Calculated properties

Formula  Space group  Case  Method  Remark  Theoretical band gap E_g [eV]  lab value
ZnPbTe2  R3m  -  evGW0@r2SCAN  -  1.24  -
Cd8Mg  I4/mmm  -  HSE06 hybrid DFT  -  0.00  -
3R-NbS2  R3m  +2% uniaxial strain along [11-20]  r2SCAN+D3(BJ)  -  0.00  unstrained NbS2 (P63/mmc): band gap = 0 eV (a metal, no gap)
GaPbNb4C2  P-6m2  -  TPSS  -  0.00  -
CuCoO4  I41md  at 4 GPa  HSE03  -  0.00  -
PtCs2Br6  Fm-3m  on the lattice of Cs2NpBr6  HSE06 hybrid DFT  -  2.58  unstrained PtCs2Br6 (Fm-3m): optical gap = 1.88 eV (powder)
InP  P63/mmc  -  SCAN  -  0.00  InP (F-43m): band gap = 1.29 eV (298 K)
Al3In4NAs6  R3m  +4.5% biaxial strain in the (0001) plane, other dimensions held  DFT (PBEsol)  -  0.00  -
Al6SbAs5  R3  -  HSE06 hybrid DFT  -  2.14  -
Pt2V2S6TeSe  P1  -  rVV10  -  0.00  -
Al2In2NAs3  Pmm2  +2% uniaxial strain along [001], other dimensions held  HSE06 hybrid DFT  -  0.00  -
CuBa2LiO4  P4/mmm  -  PBEsol0  -  2.71  -
Sr2CdPBi  P21/m  on the lattice of Sr2ZnPBi  DFT (PBEsol)  doubtful: the gap is so narrow that the bands may be crossed or inverted  0.04  -
Bi4Ag2Au  C2/m  -  HSE06 hybrid DFT  -  0.00  -
purple plague (AuAl2)  Fm-3m  -  TM  -  0.00  band gap = 0 eV (a metal, no gap)
HgPbS  P3m1  on the lattice of HgGeS  r2SCAN+rVV10  doubtful: the gap is so narrow that the bands may be crossed or inverted  0.14  -
Ti4S5Te3  P3m1  -  HSE06+D3(BJ)  -  0.00  -
TiZnCd2  P4/mmm  -  HSE03  -  0.00  -
Be5STe4  Imm2  -  DFT-LDA  -  2.62  -
AuPrO3  R-3c  -  HSE06 hybrid DFT  -  0.00  -
RhNi4  I4/mmm  +2% biaxial strain in the (001) plane  DFT (PBEsol)  -  0.00  -
In2Sr2Se5  Ima2  -  TASK  -  0.89  -
In3Sb2As  I4/mmm  +0.8% uniaxial strain along [110]  DFT (PBEsol)  -  0.00  -
BiInKCs  R3m  at 2 GPa  DFT (PBEsol)  -  0.52  -